Simulation summary

GaLuO3 in Cm, No. 8 | vdW-DF-cx (remark: doubtful: the cells may differ in a second way, such as a distortion that only some of them made, so their differences needn't come from the stated change) | hole effective mass (harmonic mean over directions): 2.992 m_0
Sc4InGaN6 in C2/m, No. 12, (001) in-plane biaxial strain of -4.5% | PBE | strain energy: 59.36 meV per atom | mean in-plane stress σ∥ (positive = tensile): -20.38 GPa
AgCd2CCl in Imma, No. 74, Ima2-type ordering | HSE06@PBE | computed energy band gap: 2.05 eV
W2TiVS8 in Cmm2, No. 35 | PBEsol | mean density of states in a window of roughly ±0.4 eV centred on EF: 0.587 states/eV per atom
MnZrO3 in R-3, No. 148, under uniaxial strain of +0.8% in the [1-100] direction | PET-OMat-S (machine-learned potential) | strain energy: 0.401 meV per atom | applied uniaxial stress (σ > 0 for tension): 1.288 GPa
PbHgSe2 in R-3m, No. 166 | PBE | average volume per atom: 27.1 Å³ per atom
ordered Al0.25Ga0.75Te0.375Se0.375S0.25 in Pm, No. 6, pressure: 4.5 GPa | r2SCAN+D3(BJ) | a: 6.470 Å | unit-cell parameter b: 3.752 Å | unit-cell parameter c: 15.38 Å | mass density: 5.141 g/cm^3 | average distance from each atom to its closest neighbor: 2.412 Å | shortest bond length from Se to its first coordination sphere: 2.423 Å
ordered Sn0.2Si0.8C in I-4m2, No. 119, [110]–[001] shear strain: +1.12% | GFN1-xTB (tight binding) | computed energy band gap: 1.81 eV
MnHfO3 in R3c | PBE (remark: not the ground state; doubtful) | electron effective mass: 2.85 m_0
ZnRh2O4 (zinc rhodate) in Fd-3m, No. 227 | HSE06 | computed minimum vertical band gap: 2.922 eV [experiment: band gap = 2.2 eV (spinel, approximate)]
Re3S4Cl in P-1, +1.5% biaxial strain in the (001) plane | LDA | hole effective mass (harmonic mean over directions): 0.821 m_0
RuPdNiSi6 in P3m1, No. 156 | LDA | a: 3.912 Å | unit-cell parameter c: 9.702 Å | mass density: 5.613 g/cm^3 | average distance from each atom to its closest neighbor: 2.366 Å
Al3B5N8 in Amm2, No. 38, pressure: 4 GPa | r2SCAN+rVV10 | average volume per atom: 9.9 Å³ per atom
Ag in Im-3m | PBEsol | average volume per atom: 16.7 Å³ per atom [experiment: Ag (Fm-3m): volume = 17.06 Å³/atom (diffraction)]
Y2InAl2N5 in R3m, No. 160 | r²SCAN | average volume per atom: 11.7 Å³ per atom
Hf5WN6 in P4/mmm, No. 123 | PBE (remark: doubtful: it includes the strain energy of another functional's geometry) | formation energy: -1.50 eV/atom
YIn2N3 in C2/c, -3% biaxial strain in the (001) plane | PBEsol | electron effective mass: 0.15 m_0
ordered W0.8Mo0.2N in P-6m2, No. 187, under uniaxial strain of +1% in the [0001] direction, other dimensions fixed | SCAN | mean density of states in a window of roughly ±0.2 eV centred on EF: 0.515 states/eV per atom
Sr3HfTi2O9 in P-3m1, No. 164, (0001) in-plane biaxial strain of +3% | PBEsol | out-of-plane strain normal to (0001): -2.023 %
C15 MgZn2 in Fd-3m, started as R32 | MACE-MPA-0 (machine-learned potential) | average volume per atom: 16.6 Å³ per atom [experiment: MgZn2 (P63/mmc): volume = 16.23 Å³/atom (diffraction)]
NaIn in C2/m | PBEsol | mean density of states in a window of roughly ±0.2 eV centred on EF: 0.448 states/eV per atom
InGaO3 in R32, No. 155, [0001]–[1-100] shear strain: +4.5% | MACE-MPA-0+D3(BJ) (machine-learned potential) | strain energy: 4.952 meV per atom | σ_shear: 3.078 GPa
Sc3GaC in Pm-3m, No. 221 | PET-MAD-S 1.6 (machine-learned potential) | average volume per atom: 17.7 Å³ per atom
C (carbon) in R-3, No. 148 | MS2 (remark: doubtful: it includes the strain energy of another functional's geometry) | ΔE vs. the cubic diamond phase: 823.7 meV per atom